{"compound": "W2V2Se3Te5", "space_group": "P3m1, trigonal", "system": "antiferromagnetic order between adjacent (0001) planes", "method": "LAK", "net spin moment [μB/atom]": 0.00}
{"compound": "Co2ZrSi6", "space_group": "P-3m1, trigonal", "method": "PET-OMat-S (machine-learned potential)", "compression modulus [GPa]": 137}
{"compound": "Th2BiN2", "space_group": "I4/mmm", "method": "r2SCAN", "average volume per atom [Å³ per atom]": 23.4, "expt.": "volume = 22.62 Å³/atom (diffraction)"}
{"compound": "NbPBr", "space_group": "P-6m2", "method": "vdW-DF-C09", "remark": "doubtful: it includes the strain energy of another functional's geometry", "formation energy [eV atom⁻¹]": -0.58}
{"compound": "Li2TaNbO6", "space_group": "Amm2, orthorhombic", "method": "PBE", "remark": "doubtful", "conduction-band effective mass [m_e]": 2.73}
{"compound": "FeNi3Si8", "space_group": "Cmmm", "method": "PBE", "calculated bandgap energy [eV]": 0.00}
{"compound": "BaSrP4O12", "space_group": "P2/m, monoclinic", "method": "PBEsol", "lattice constant a [Å]": 4.585, "cell length b [Å]": 7.944, "c lattice constant [Å]": 5.652, "mass density [g/cm^3]": 4.362, "average nearest-neighbor distance [Å]": 1.812, "lattice angle β of the conventional cell [degrees]": 90.13}
{"compound": "BiOF", "space_group": "Pbcm", "method": "HSE06@PBE", "calculated bandgap energy [eV]": 4.45, "expt.": "BiOF (P4/nmm): band gap = 3.6 eV (approximate value)"}